Simulation summary

- InN4Sc3 in R-3m, no. 166, (11-20) slab, slab thickness = 4.9 Å: PET-OMAD-S (machine-learned potential) surface energy 2.69 J/m2
- perovskite BaZrS3 in Pnma, (100) surface, 14.2 Å film: HSE06@PBE calculated direct gap E_g,dir 2.282 eV [measured: bulk BaZrS3 (Pnma): band gap = 1.92 eV (single crystal, 295 K, band-to-band photoluminescence)]
- TaMo2B6 in P6/mmm, neutral B vacancy (site 2 of 2), 36-atom cell: PBEsol mean radial shift ⟨Δr⟩ of the defect's first neighbours (negative if inward) -0.024 Å, largest displacement of a host atom 0.077 Å
- Pt2GeSi in P21/m, (010) surface, 3.7 Å film: BLYP N(E) within ~0.2 eV of E_F 0.623 states/eV per atom